Calculated properties

When a neutral Pd-site vacancy (next to 6 In and 6 Pd) in Pd2In (C2/m) (palladium-rich, 36 atoms/cell) is calculated with PET-OMAD-S (machine-learned potential), the defect formation enthalpy ΔHf is 1.39 eV.
We ran r2SCAN on a substitutional S impurity at the Se site (5-fold site) in SrLuCuSe3 (Cmcm) (1 of 18 replaced) and found that its unit-cell parameter a is 4.034 Å, its b is 13.50 Å, its cell length c is 10.43 Å, its average distance from the impurity site to its closest neighbour is 2.307 Å and its lattice volume change on a per-atom basis is -0.478 %.
When a neutral P-site vacancy in glaserite-type Rb3LuP2O8 (42-atom supercell, elemental reference states) is calculated with r2SCAN, the defect formation enthalpy ΔHf is 12.67 eV.
We ran r2SCAN on the (001) face of PdAu2Sn2 (C2/c) (6.6 Å slab) and found that its E_surf is 0.63 J m⁻².
We ran HSE06 on the (010) face of ordered LaP0.8As0.2 (Immm) (12.0 Å slab) (remark: doubtful: it includes the strain energy of another functional's geometry) and found that its E_surf is 0.63 J m⁻².
When a substitutional Sb impurity at the Cu site in CaCu2O3 (Pmmn) (1 of 16 replaced) is calculated with HSE06 (remark: doubtful: it includes the strain energy of another functional's geometry), the energy of substitution is -1.23 eV.
When a substitutional La impurity at the Sr site in BaSrSnO4 (Cmcm) (1 of 6 replaced) is calculated with r²SCAN+rVV10 (remark: doubtful: it includes the strain energy of another functional's geometry), the energy of substitution is 0.29 eV.
We ran PBEsol on Mg8C8GeN15 (P1) (middle pair) and found that its E_int of the pair (< 0 for attraction) is -2.418 eV.
When ScBiSe3 (P21/m) is calculated with SevenNet-l3i5 (machine-learned potential), the atomic volume is 29.1 A^3/atom.
We ran r²SCAN+D3(BJ) on a two-dimensional crystal of Sb2SeTe2 (P2/m) (3-layer slab) and found that its energy of cleavage is 0.31 J m⁻².
We ran rVV10 on a two-dimensional crystal of HfTa2SnSe8 (P2/m) (1-layer) and found that its energy of cleavage is 0.40 J m⁻².
We ran HSE06 on a substitutional Ag impurity at the Ni site (site 2 of 3) in Ba6Ni5O15 (R32) (1 of 5 replaced) and found that its calculated E_gap (HOMO-LUMO) is 1.780 eV, its total magnetic moment per cell is 5 Bohr magnetons and its highest spin magnetic moment among all atomic sites is 1.932 Bohr magnetons.
When a neutral O-site vacancy (site 5 of 5) in Ca2NiTe4O10Cl2 (P-1) (38 atoms/cell) is calculated with PBEsol+DMFT, the largest persistent d-electron local moment in the paramagnet is 1.866 Bohr magnetons and the largest instantaneous d-shell moment m_inst is 1.903 Bohr magnetons.
We ran r2SCAN on a substitutional B impurity at the O site (site 2 of 2) in KSrNb2O6 (Cmmm) (1 of 18 replaced) and found that its energy of substitution is 8.77 eV.
We ran PBEsol on ordered La2CoSi1.5Ge0.5 (Cm) and found that its atomic volume is 21.6 A^3/atom.
When the (110) face of Fe6PtPdNi2 (P4mm) (5.6 Å slab) is calculated with MACE-MPA-0 (machine-learned potential), the E_surf is 1.99 J m⁻².
When the (100) surface of AuSn4Sb2 (C2/m) (11.9 Å film) is calculated with MVS, the E_vac − EF is 4.16 eV.
When the (100) face of ordered Hf0.5Ti0.5N (C2/m) (4.6 Å slab) is calculated with LDA, the electronic DOS in a window of about ±0.2 eV centered on the Fermi energy is 0.706 states/eV per atom.
We ran PBEsol on the (10-10) face of Zr6RuIn (R-3) (7.0 Å slab) and found that its E_surf is 1.76 J m⁻².
When a substitutional Zn impurity at the Cu site in GdCuO3 (R-3c) (1 of 8 replaced) is calculated with r2SCAN (remark: doubtful: the cells may be in different spin or electronic states, so their differences needn't come from the stated change), the electronic DOS in a window of about ±0.4 eV centered on the Fermi energy is 0.126 states/eV per atom, the degree of spin polarisation around EF is 42.63 % and the total magnetic moment per cell is 57 Bohr magnetons.
When a substitutional Si impurity at the Pd site in L12 TiPd3 (Pm-3m) (1 of 24 replaced) is calculated with HSE06, the electronic DOS in a window of about ±0.4 eV centered on the Fermi energy is 0.703 states/eV per atom.
We ran optB88-vdW on a substitutional Br impurity at the Te site (site 7 of 7) in Bi3Sb3Se2Te7 (P3m1) (1 of 21 replaced) and found that its calculated maximum gap around the Fermi energy is 0.352 eV and its calculated E_gap (HOMO-LUMO) is 0.000 eV.
We ran HSE06 on B substituting for Si in petedunnite (CaZnSi2O6) (C2/c) (1 in 8) and found that its unit-cell parameter a is 9.792 Å, its b is 9.039 Å, its cell length c is 5.218 Å, its mean dopant–neighbour distance over the 4 closest atoms is 1.482 Å and its lattice volume change on a per-atom basis is -1.220 %.
We ran PBEsol on the (100) face of ordered MgS0.8Se0.2 (I4/mmm) (7.4 Å slab) and found that its electron affinity (EA) is 3.53 eV.
In the lab, MoS1.5Se0.5 (alloy, P63/mmc) shows an optical gap of 1.79 eV (1 layer, photoluminescence). We ran HSE06+D3(BJ) on a substitutional I impurity at the Se site (site 1 of 2) in ordered MoS1.5Se0.5 (R3m) (1 of 6 replaced) (remark: doubtful: the moment doesn't fit the electron count, so bands are partly filled on this k-mesh) and found that its calculated maximum gap around the Fermi energy is 0.266 eV, its calculated E_gap (HOMO-LUMO) is 0.000 eV, its total magnetic moment per cell is 0.501 Bohr magnetons and its highest spin magnetic moment among all atomic sites is 0.142 Bohr magnetons.
When a neutral Si-site vacancy (site 6 of 6) in SnSi3C (R3m) (40 atoms/cell) is calculated with LDA, the electronic DOS in a window of about ±0.4 eV centered on the Fermi energy is 0.155 states/eV per atom.
In the lab, IrSi (Pnma) shows a volume of 13.99 Å³/atom (diffraction). When iridium monosilicide (P21/c) is calculated with PBEsol, the atomic volume is 13.6 A^3/atom.
We ran PBEsol on MgRh4Zn2Ge (P4/mmm) and found that its electronic DOS in a window of about ±0.4 eV centered on the Fermi energy is 0.341 states/eV per atom.
As measured, AgInSe2 (I-42d) has a formation enthalpy of -241.8 kJ/mol. We ran LDA on AgInSe2 (P21) (remark: doubtful: it includes the strain energy of another functional's geometry) and found that its formation energy is -0.24 eV/atom.
When a substitutional Tl impurity at the Cd site in AgCuCdSiS4 (I-4) (1 of 4 replaced) is calculated with PBEsol, the energy of substitution is 1.14 eV.
When Nb2Ru3Al (P4/mmm) is calculated with PBEsol, the B0 is 244 GPa.
When the (110) face of WAu (Pm-3m) (18.1 Å slab) is calculated with PBEsol, the E_surf is -0.25 J m⁻².